Computed values

PBE0 run on filled skutterudite LaOs4Sb12 finished: a-axis lattice constant = 9.307 angstrom [experiment: a = 9.308 Å]
r²SCAN run on β-AgI (space group P63mc) finished: a-axis lattice constant = 4.651 angstrom, lattice parameter c = 7.596 angstrom [experiment: a = 4.592, c = 7.51 Å (wurtzite)]
AM05 run on phenacite-type Zn2GeO4 finished: a-axis lattice constant = 14.292 angstrom, lattice parameter c = 9.526 angstrom [experiment: a = 14.233, c = 9.526 Å (undoped, XRD Rietveld refinement)]
HSE run on rock-salt AgBr (space group Fm-3m) finished: a-axis lattice constant = 5.836 angstrom [experiment: a = 5.775 Å]
RPBE run on cesium mercury tin sulfide (Cs2HgSn3S8) (space group P212121) (remark: it relaxed far from the starting structure) finished: a-axis lattice constant = 8.084 angstrom, lattice constant b = 14.639 angstrom, lattice parameter c = 18.713 angstrom [experiment: a = 7.667, b = 12.341, c = 17.901 Å (293 K, diffraction, on the paper's own axes)]
rev-vdW-DF2 run on corundum-type Mg4Ta2O9 finished: a-axis lattice constant = 5.181 angstrom, lattice parameter c = 14.086 angstrom [experiment: a = 5.161, c = 14.043 Å]
HSEsol run on marcasite-type RuAs2 (space group Pnnm) finished: a-axis lattice constant = 5.377 angstrom, lattice constant b = 6.135 angstrom, lattice parameter c = 2.942 angstrom [experiment: a = 5.41, b = 6.17 Å (on the paper's own axes)]
GGA-PBE run on barium bismuth indium selenide (Ba2BiInSe5) (space group Cmc21) finished: a-axis lattice constant = 4.362 angstrom, lattice constant b = 19.456 angstrom, lattice parameter c = 13.380 angstrom [experiment: a = 4.328, b = 19.117, c = 13.181 Å (293 K, diffraction, on the paper's own axes)]
PBE+D3 run on barium neodymium titanium oxide (BaNd2Ti3O10) (space group P21/m) finished: a-axis lattice constant = 7.723 angstrom, lattice constant b = 7.618 angstrom, lattice parameter c = 14.345 angstrom, unit cell parameter beta = 97.64 °
MS2 run on Ce-Sn compound CeSn3 (space group Pm-3m) finished: a-axis lattice constant = 4.705 angstrom [experiment: a = 4.71 Å (L1_2)]
revPBE+D3 run on scheelite-type BaMoO4 finished: a-axis lattice constant = 5.634 angstrom, lattice parameter c = 12.838 angstrom [experiment: a = 5.57, c = 12.786 Å (tetragonal)]
optB86b-vdW run on LaCoGe3 (space group I4mm) finished: a-axis lattice constant = 4.339 angstrom, lattice parameter c = 9.844 angstrom [experiment: a = 4.35, c = 9.868 Å (diffraction)]
RPBE run on cubic Rb2SnBr6 finished: a-axis lattice constant = 11.518 angstrom [experiment: a = 10.577 Å (single crystal, 101 K, single-crystal X-ray diffraction)]
revPBE run on bismuthinite (Bi2S3) (remark: it relaxed far from the starting structure) finished: a-axis lattice constant = 16.099 angstrom, lattice constant b = 4.062 angstrom, lattice parameter c = 10.866 angstrom [experiment: a = 11.316, b = 3.971, c = 11.178 Å (diffraction, on the paper's own axes)]
GGA-PBE run on chalcopyrite AgAlTe2 finished: a-axis lattice constant = 6.410 angstrom, lattice parameter c = 12.234 angstrom [experiment: a = 6.29, c = 11.83 Å (experiment)]
r²SCAN0 run on hafnium germanide (Hf3Ge2) (space group P4/mbm) finished: a-axis lattice constant = 7.100 angstrom, lattice parameter c = 3.707 angstrom [experiment: a = 7.06, c = 3.72 Å (U3Si2 type)]